Q: What does DFT-r2SCAN give for orthorhombic BaCuInS3 in Cmcm, #63?
A: The crystallographic density D_x is 5.13 g cm⁻³, the signed distance to the hull of all other phases (positive above) is 46 meV per atom and the cohesive energy (E_coh) is 4.07 eV atom⁻¹.

Q: What does DFT-r2SCAN give for the (11-2) surface of Sr5Ge2N6 in C2/c?
A: The IP is 2.95 eV.

Task: estimate the r2SCAN+D4 result for trigonal Bi7Ge8IrTe20 in P3m1, #156 (non-spin-polarized).
Answer: heat of formation -0.13 eV atom⁻¹

As measured, GdRh3B (Pm-3m) has a saturation moment per atom of 1.374 μB (cubic perovskite, ceramic, 2 K, isothermal magnetisation).
Task: estimate the DFT-r2SCAN result for GdRh3B in Pm-3m.
Answer: magnetic moment 1.27 μ_B/atom